Simulation summary

| Compound | Space group | Case | Method | Remark | Result | measured |
|---|---|---|---|---|---|---|
| LuFe2 | Fd-3m | - | RPBE | - | density of states within about 0.2 eV of the Fermi level 0.868 states/eV per atom; spin polarisation near the Fermi level 17.21 %; largest spin moment on one atom 1.724 μB | ordered moment 1.67 μB (for Fe, polarized neutron scattering) |
| TiV2N3 | I4/mmm | - | PET-MAD-S 1.6 (machine-learned potential) | - | volume 9 Å³ per atom | - |
| AsGaSe2Te | Cm | on the lattice of SbGaSe2Te | rev-vdW-DF2 | - | mean distance to the nearest neighbour 2.665 Å; mean distance from the As site to its 6 nearest neighbours 2.866 Å | - |
| Mn3Ni2AgP3 | Amm2 | - | DFT (PBEsol) | - | density of states within about 0.2 eV of the Fermi level 0.637 states/eV per atom; spin polarisation near the Fermi level -30.25 %; largest spin moment on one atom 2.211 μB | - |
| cubic CaTiO3 | Pm-3m | - | DFT (PBE) | without LO-TO splitting | top optical phonon 556 cm⁻¹ | - |
| Al7Te10 | R32 | - | PET-OMat-S (machine-learned potential) | - | energy of formation -0.4 eV per atom | - |
| AlIn3Bi4 | P-43m | - | DFT (PBE) | doubtful | shear modulus (Hill average) 12.13 GPa; Young's modulus (Hill average) 32.36 GPa; elastic constant C11 46.36 GPa; elastic constant C12 25.41 GPa; elastic constant C44 13.39 GPa; Poisson's ratio (Hill average) 0.334 | - |
| Al4Se3S | P3m1 | - | GW (G₀W₀@PBE) | - | theoretical smallest direct gap 3.342 eV | - |
| ScInGa2O6 | R3 | +1.5% biaxial strain in the (0001) plane | DFT (PBEsol) | - | strain normal to the (0001) plane -1.330 % | - |
| B3 TiC | - | - | DFT (PBEsol) | - | volume 13 Å³ per atom | TiC (Fm-3m): volume 10.13 Å³/atom (diffraction) |
| Hg5ZnSSe5 | Pm | - | PET-OMat-S (machine-learned potential) | - | lowest optical phonon at the zone centre (negative if imaginary) 18.41 cm⁻¹ | - |
| CoGa3 | P42/mnm | -1% uniaxial strain along [100] | DFT (PBE) | - | density of states within about 0.4 eV of the Fermi level 0.389 states/eV per atom; energy relative to the unstrained cell 0.841 meV/atom; uniaxial stress, positive in tension -1.660 GPa | - |
| Sr2HfZrO6 | I4/m | -1.5% biaxial strain in the (001) plane, other dimensions held | HSE06@PBE | - | theoretical band gap 5.8 eV | - |
| SnSiO4 | Pc | +3% uniaxial strain along [010] | PET-MAD-S 1.6 (machine-learned potential) | - | volume 18 Å³ per atom | - |
| CdAs2 | I4122 | +2% biaxial strain in the (001) plane, other dimensions held | B3LYP | - | theoretical band gap 1.0 eV | unstrained CdAs2 (I4122): band gap 1.0 eV (298 K) |
| Mo2Co3Ni3 | Pmmm | - | MACE-MPA-0 (machine-learned potential) | - | energy of formation 0.0 eV per atom | - |
| GaAl5N6 | R32 | - | MACE-MPA-0+D3(BJ) (machine-learned potential) | - | bulk modulus 227 GPa | - |
| CdHg3Zn2Te6 | P3m1 | - | SevenNet-l3i5 (machine-learned potential) | - | elastic constant C44 11.53 GPa; Poisson's ratio (Hill average) 0.342; longitudinal speed of sound in a polycrystal 2.856 km/s; transverse speed of sound in a polycrystal 1.400 km/s; elastic Debye temperature 144.0 K | - |
| Cu2PbO2 | C2/c | - | DFT (PBEsol) | - | energy of formation -0.7 eV per atom | - |
| Ca3BaO | Pm-3m | - | DFT (PBEsol) | - | density 3.103 g/cm³; mean distance to the nearest neighbour 2.854 Å; lattice constant a 5.270 Å; mean distance from the Ba site to its 12 nearest neighbours 3.727 Å | - |
| Sb2AlFeO6 | Pmm2 | - | LAK | not the ground state | net moment 0.5 μB per atom | - |
| GeSi3 | P2/m | +2.4% biaxial strain in the (001) plane | DFT (PBEsol) | - | volume 21 Å³ per atom | - |
| Hf3GeO8 | P2/m | - | MACE-MPA-0 (machine-learned potential) | - | volume 12 Å³ per atom | - |
| Cd3Be3SSe5 | P3m1 | - | DFT (PBE) | - | elastic constant C33 136.0 GPa; elastic constant C44 18.19 GPa; Poisson's ratio (Hill average) 0.319; longitudinal speed of sound in a polycrystal 4.208 km/s; transverse speed of sound in a polycrystal 2.170 km/s; elastic Debye temperature 255.9 K | - |